Computed values

* Y5Ni2Sb (space group I4/mcm): r²SCAN ΔH$_f$ -0.56 eV per atom
* LiNi2Sn (space group Fm-3m): r²SCAN+rVV10 cell volume per atom 13.0 Å^3/atom [measured: volume 13.25 Å³/atom (diffraction)]
* CuReO$_4$ (space group I$\bar{4}$): r²SCAN+rVV10 crystal density 5.75 g/cm^3, cohesive energy of the solid 5.30 eV per atom [measured: CuReO4 (phase not stated): density 5.7 g/cm³]
* La$_3$TiSb$_5$(11$\bar{2}$2) surface (space group P6$_3$/mcm): r²SCAN+rVV10 surface energy per unit area 0.93 J/m^2
* CBr$_3$(CN) system: PBE-D3 U$_{latt}$ 61.6 kJ/mol, V$_{mol}$ 89.5 cm³/mol
* crystal of Cu$_2$O with lithium doping of 10^18 per cm³, thermally annealed at 400 °C following 1010 °C growth at anion share 1 under hydrogen at 10^−1 bar: HSE06 with PBEsol spin-orbit and vibrational shifts (remark: hydrogen from H2 or its compound with the anion, whichever gives it the lower chemical potential) acceptor binding energy 0.145 eV
* Mg$_6$Cd$_2$Sn (space group P$\bar{6}$2m): r²SCAN net spin moment 0.00 Bohr magnetons per atom
* NdNi4In (space group F-43m), (100) surface: RPBE (remark: on (100), next to Nd and Ni) RPBE energy barrier for CO dissociation from the molecularly adsorbed state 1.62 eV, RPBE transition-state energy for CO dissociation -0.02 eV, final-state energy E$_{FS}$ for CO dissociation (adjacent fragments, RPBE) -0.90 eV
* body-centered tetragonal Pa: r²SCAN ΔH$_f$ 0.00 eV per atom
* AcRhGe (space group Pnma): r²SCAN cell volume per atom 22.2 Å^3/atom
* CaCuN (space group P4$_2$/mmc): HSE06 calculated electronic band gap 1.38 eV
* LaMg$_2$ (space group Fd$\bar{3}$m): LDA net spin moment 0.00 Bohr magnetons per atom